Y6AlN7 in I4/mmm was studied in PET-OMat-S (machine-learned potential), where its ΔH_f equals -1.59 eV per atom.

Within PBEsol, CdO in P63mc (P = 8 GPa) is found to have a length of lattice vector a of 3.570 Å, a c-axis lattice parameter of 11.04 Å, a density ρ of 6.996 g/cm^3, an avg. NN distance r_NN of 2.143 Å, a shortest Cd–X distance (X in the first shell) of 2.142 Å and a largest Cd–ligand distance in the first coordination shell of 2.178 Å. In experiments on CdO (monteponite, Fm-3m) at ambient pressure, the density is 8.2386 g/cm³ (X-ray).

Within r2SCAN, Pb5HgSe6 in C2/m is found to have an average volume per atom of 28.6 Å³ per atom.

Ta2CrTe6 in C2/m was studied in rVV10, where its average volume per atom equals 28.1 Å³ per atom.

Within optB86b-vdW, Sc2ZrPd in P4/mmm (+1% biaxial strain in the (001) plane) (remark: doubtful: the average over energy may be far from the value at the Fermi level itself, and can even change the other way) is found to have a D(E) averaged from about 0.2 eV below to about 0.2 eV above E_F of 1.147 states/eV per atom.

Within r2SCAN, UCoGa5 in P4/mmm is found to have a calculated E_gap of 0.00 eV. As measured, it has a band gap of 0 eV (a metal, no gap).

Within EAM (force field), WPd2Pt in I4/mmm is found to have a lowest ω_opt(Γ) (< 0 if imaginary) of 98.54 cm⁻¹.

WCo4Al5 in P4/mmm was studied in HSE06 (remark: doubtful), where its average volume per atom equals 12.2 Å³ per atom.

Within PET-MAD-S 1.6 (machine-learned potential), Ga6IrTeSe in P-62c is found to have a K_0 of 70 GPa.

Within rVV10, C4H3BrN2 in P21/c (at 1 GPa) is found to have an electron band mass of 3.85 mₑ.

Sr3Tl in P4/mmm was studied in LDA (remark: doubtful: it relaxed to a cell whose proportions differ from the given one's by over 8%), where its K_0 equals 26 GPa.

D022 VPt3 (biaxially strained by +1.5% in the (100) plane) was studied in WC, where its total magnetic moment per atom equals 0.15 Bohr magnetons per atom. In the lab, unstrained VPt3 (I4/mmm) shows a saturation moment per atom of 0.025 μB (4.2 K, high-field magnetization to 150 kOe).

AlB2-type CrB2 in P6/mmm (+3% biaxial strain in the (0001) plane, other dimensions held) was studied in HSE06, where its calculated E_gap equals 0.00 eV. Experiment gives unstrained CrB2 (P6/mmm) a band gap of 0 eV (a metal, no gap).

Within MS1, rock-salt HgO (P = 16 GPa) is found to have an average volume per atom of 13.3 Å³ per atom. When HgO (Imm2) at ambient pressure is measured, the volume is 16.13 Å³/atom (diffraction).

Pt2Al in Pnma (biaxially strained by +1% in the (100) plane) was studied in r2SCAN, where its average volume per atom equals 14.8 Å³ per atom.

Fe4IrRhSi2 in P-4m2 was studied in LDA, where its ΔH_f equals -0.38 eV per atom.

Kr in Fm-3m (P = 4 GPa) was studied in rVV10, where its G_H equals 10.35 GPa, its isotropic Young's modulus in the Voigt–Reuss–Hill (VRH) scheme equals 27.52 GPa, its elastic tensor component C11 equals 34.11 GPa, its elastic tensor component C12 equals 23.36 GPa and its elastic tensor component C44 equals 16.01 GPa.

Mn2FeAs in F-43m (-1% strain applied along the [111] axis) was studied in PBEsol, where its D(E) averaged from about 0.2 eV below to about 0.2 eV above E_F equals 0.777 states/eV per atom, its avg. Fermi velocity v_F equals 1.671 10⁵ m/s, its spin polarization near the Fermi level equals 96.84 %, its maximum spin magnetic moment on a single atom equals 2.617 μ_B, its strain energy per atom equals 1.206 meV/atom and its longitudinal stress in uniaxial tension (+) or compression (−) equals -3.426 GPa.

Within PET-OMAD-S (machine-learned potential), Bi2GeO5 in Cmc21 (biaxially strained by +2% in the (100) plane) is found to have an average volume per atom of 14.8 Å³ per atom. In the lab, unstrained Bi2GeO5 (Cmc21) shows a volume of 14.46 Å³/atom (diffraction).

Within HSE06, Hf2Co6C in Fm-3m (spins ferromagnetic) is found to have a calculated E_gap of 0.00 eV.

NaGaO2 in R-3m was studied in r2SCAN (remark: doubtful), where its directional harmonic mean hole mass ⟨1/m_h*⟩⁻¹ equals 1.289 mₑ.

Within PBEsol, TiFe3Al2 in P4/mmm (biaxially strained by -2.4% in the (001) plane) is found to have a total magnetic moment per atom of 0.21 Bohr magnetons per atom.

beta-WO3 in Pbcn (biaxially strained by -1% in the (001) plane) was studied in HSE06, where its average volume per atom equals 13.7 Å³ per atom. As measured, unstrained WO3 (P21/c) has a volume of 13.22 Å³/atom (diffraction).

BaLiPt in P4/nmm was studied in PBEsol, where its elastic tensor component C44 equals 23.24 GPa, its Poisson's ratio (Hill) equals 0.302, its longitudinal sound velocity v_l (polycrystalline) equals 2.848 km s⁻¹, its polycrystalline transverse sound velocity equals 1.515 km s⁻¹ and its Θ_D (elastic) equals 176.1 K.

Co3Ag4Cu5 in P3m1 was studied in rVV10 (remark: doubtful: it includes the strain energy of another functional's geometry), where its ΔH_f equals 0.20 eV per atom.

La2Pd2Ag in Cmmm ((001)-plane biaxial strain: -3%, cell clamped out of plane) was studied in r²SCAN-L, where its calculated E_gap equals 0.00 eV.

BaV4O6 in P4/mmm was studied in r2SCAN, where its D(E) averaged from about 0.4 eV below to about 0.4 eV above E_F equals 0.377 states/eV per atom.

Y4Pt3Ga in Pmm2 (biaxially strained by -2% in the (001) plane) was studied in r2SCAN, where its average volume per atom equals 22.1 Å³ per atom.

Within PBEsol, VFeGaC in P-3m1 is found to have a density ρ of 7.100 g/cm^3, an avg. NN distance r_NN of 2.114 Å, a length of lattice vector a of 2.881 Å, a c-axis lattice parameter of 12.27 Å and an average nearest-neighbor distance at the 3-coordinate Fe site of 1.919 Å.

A sheet of ScGeBiTe4 was studied in PBEsol (remark: doubtful), where its ionization energy equals 5.69 eV.

CdHgS2 in Cm was studied in HSE06, where its average volume per atom equals 25.7 Å³ per atom.

CdPb4S5 in I4/mmm (+2% [100] uniaxial strain, lateral dimensions fixed) was studied in HSE06, where its calculated E_gap equals 1.27 eV.